DFT results

* Sn2Hf8Sc2N9(001) surface [P4/mmm, tetragonal]: RPBE E_ads(O) from RPBE -1.42 eV
* BiSb3Te6 [R3m, rhombohedral]: r²SCAN+rVV10 magnetization M 0.00 μ_B/atom
* anatase TiO2 [I41/amd], (101) surface: r²SCAN+rVV10 valence band maximum below the vacuum level 7.75 eV [experimental value: ionisation energy = 8.07 eV ((101) face, photoelectron spectroscopy)]
* Al4In8SbAs11 [Pm, monoclinic]: r²SCAN high-frequency dielectric constant ε_∞ (r2SCAN) 10.41